Task: estimate the HSE06@PBE result for a 2D form of zirconium diiodide.
Answer: calculated smallest direct gap 0.880 eV

Q: What does RPBE give for RbLaHf2O6 in P4/mmm?
A: The calculated smallest direct gap is 3.608 eV.

Q: What does PBEsol+SOC give for a 2D form of germanium selenide?
A: The calculated smallest direct gap is 0.855 eV.

Q: What does PBE0@PBE give for BeY3PS4 in P-43m?
A: The calculated smallest direct gap is 3.317 eV.

Task: estimate the DFT-PBE result for RbAgAu6S4 in Cm (+2% uniaxial strain along [010]).
Answer: calculated smallest direct gap 0.824 eV

Task: estimate the DFT-PBE result for a sheet of AgBiCl4 (+4% uniaxial strain along a shortest lattice vector).
Answer: calculated smallest direct gap 1.533 eV

Task: estimate the HSE06@PBE result for Bi2AlGaO6 in R-3, No. 148 (at a pressure of 15 GPa).
Answer: calculated smallest direct gap 3.762 eV

Task: estimate the r2SCAN+D4 result for Al2TeSe in P6_3mc, No. 186.
Answer: calculated smallest direct gap 1.865 eV

Task: estimate the HSE06@PBE result for orthorhombic GeS in Pnma (+2% uniaxial strain along [001]).
Answer: calculated smallest direct gap 1.822 eV
In the lab, unstrained GeS (Pnma) shows a smallest direct gap of 1.6 eV (single crystal, room-temperature absorption).

Task: estimate the HSE06@PBE result for Li2BiPF12 in P-1, No. 2.
Answer: calculated smallest direct gap 4.663 eV

Task: estimate the GW (G₀W₀@PBEsol) result for cubic PTO in Pm-3m, No. 221 (remark: doubtful: the step to a band edge, which was taken from another method's bands, may not hold here).
Answer: calculated smallest direct gap 3.128 eV

Q: What does HSE06@PBE give for arsenopyrite-type RuSbS (uniaxially strained by -0.75% along [010])?
A: The calculated smallest direct gap is 1.819 eV.